Computed values

## hexagonal AlGaO₆Sc₂ (P-6m2)
DFT (PBEsol) results
bulk modulus: 197 GPa

## B2 RhAl (Pm-3m)
DFT (PBEsol) results
bulk modulus: 213 GPa

## cubic Sn₃SrTe₄ (Pm-3m)
DFT (PBE) results
bulk modulus: 38 GPa

## monoclinic Cr₃Mo₂N₆W (Cm)
SevenNet-l3i5 (machine-learned potential) results
bulk modulus: 267 GPa

## B1 tantalum carbide
AM05 results
bulk modulus: 350 GPa
measured: bulk modulus = 344 GPa (room-temperature experiment of Brown et al. 1966)

## trigonal HgMn₃SSeTe₂ (P3m1)
MACE-MPA-0 (machine-learned potential) results
bulk modulus: 38 GPa

## hexagonal HfMnSi (P6₃/mmc)
MACE-MPA-0 (machine-learned potential) results
bulk modulus: 129 GPa

## tetragonal In₆LaLi (P4/mmm)
MACE-MPA-0 (machine-learned potential) results
bulk modulus: 37 GPa

## tetragonal Cd₄O₄SbY (P4/mmm)
DFT (PBE) results
bulk modulus: 75 GPa

## monoclinic Ga₃GdO₆ (Cm)
MACE-MPA-0 (machine-learned potential) results
bulk modulus: 124 GPa

## tetragonal Al₂AsP (P-4m2)
PET-OMAD-S+D3(BJ) (machine-learned potential) results
bulk modulus: 80 GPa

## monoclinic InLi₇O₄ (C2/m)
DFT (PBE) results
bulk modulus: 40 GPa